Computed values

As measured, MnCoGa2 (Fm-3m) has a saturation moment per atom of 0.335 μB (5 K, magnetometry). Within PBE, MnCoGa2 in I4/mmm is found to have a maximum on-site magnetic moment of 2.77 μ_B, a magnetization of 0.00 T, a magnitude of the spin polarisation P at the Fermi energy of 0.0 % and an energy by which FM order is favored over the best competing order of -117 meV per magnetic atom.
Experimentally, La2CuO4 (Cmce) has an ordered moment of 0.5 μB (for Cu, approximate). T-La2CuO4 in I4/mmm was studied in r2SCAN+rVV10, where its maximum on-site magnetic moment equals 0.50 μ_B, its magnetization equals 0.00 T and its energy by which FM order is favored over the best competing order equals -92 meV per magnetic atom.
Ni3CuLi4O8 in #12 was studied in r2SCAN+U, where its maximum on-site magnetic moment equals 0.97 μ_B, its magnetization equals 0.09 T and its energy by which FM order is favored over the best competing order equals -3 meV per magnetic atom.
Within r2SCAN, CsCuF3 in C2/c (remark: the magnetic order is undecided) is found to have a maximum on-site magnetic moment of 0.75 μ_B, a magnetization of 0.13 T and an energy by which FM order is favored over the best competing order of 0.0 meV per magnetic atom.
Within r2SCAN, Rb2Co3As2O9 in C2 is found to have a maximum on-site magnetic moment of 2.40 μ_B, a magnetization of 0.00 T and an energy by which FM order is favored over the best competing order of -24.2 meV per magnetic atom.
When MnSrO3 (C2221) is measured, the ordered moment is 2.27 μB (for Mn, at a low temperature, by neutron diffraction, on a powder). Within PBEsol, low-temperature 4H-MnSrO3 is found to have a maximum on-site magnetic moment of 2.15 μ_B, a magnetization of 0.00 T and an energy by which FM order is favored over the best competing order of -176 meV per magnetic atom.
Within r2SCAN+rVV10, GdNaCs2Br6 in #225 (remark: the magnetic order is undecided) is found to have a maximum on-site magnetic moment of 6.96 μ_B, a magnetization of 0.23 T and an energy by which FM order is favored over the best competing order of 0.0 meV per magnetic atom.
WMnCl7 in #12 was studied in r2SCAN+rVV10, where its maximum on-site magnetic moment equals 4.27 μ_B, its magnetization equals 0.00 T and its energy by which FM order is favored over the best competing order equals -5 meV per magnetic atom.
Within r2SCAN, ordered Zr0.75Ti0.25Co in #229 is found to have a maximum on-site magnetic moment of 1.48 μ_B, a magnetization of 0.36 T, a magnitude of the spin polarisation P at the Fermi energy of 56 % and an energy by which FM order is favored over the best competing order of 74.2 meV per magnetic atom.
In experiments on PtMn (P4/mmm), the ordered moment is 4.3 μB (tetragonal, for Mn, 290 K). Within r2SCAN, PtMn in #123 is found to have a maximum on-site magnetic moment of 4.04 μ_B, a magnetization of 0.00 T, a magnitude of the spin polarisation P at the Fermi energy of 0.0 % and an energy by which FM order is favored over the best competing order of -184.8 meV per magnetic atom.
Within r2SCAN, Ti3Fe3Ge2Si in P-62m is found to have a maximum on-site magnetic moment of 2.10 μ_B and a magnitude of the spin polarisation P at the Fermi energy of 28 %.
Gd2CuO4 in P21/c was studied in r2SCAN, where its maximum on-site magnetic moment equals 6.85 μ_B, its magnetization equals 0.00 T and its energy by which FM order is favored over the best competing order equals -2 meV per magnetic atom.
Within r2SCAN, Mn4HgTe4 in #139 is found to have a maximum on-site magnetic moment of 4.22 μ_B, a magnetization of 0.00 T and an energy by which FM order is favored over the best competing order of -323 meV per magnetic atom.
Within r2SCAN, RuBaRbO4 in #129 is found to have a maximum on-site magnetic moment of 1.27 μ_B, a magnetization of 0.00 T and an energy by which FM order is favored over the best competing order of -76 meV per magnetic atom.
VCrTeBr3 in #26 was studied in r2SCAN+U+rVV10, where its maximum on-site magnetic moment equals 3.29 μ_B, its magnetization equals 0.45 T and its energy by which FM order is favored over the best competing order equals 2 meV per magnetic atom.
BeMnI in P-3m1 was studied in r2SCAN+rVV10, where its maximum on-site magnetic moment equals 3.80 μ_B, its magnetization equals 0.00 T, its magnitude of the spin polarisation P at the Fermi energy equals 0.0 % and its energy by which FM order is favored over the best competing order equals -76 meV per magnetic atom.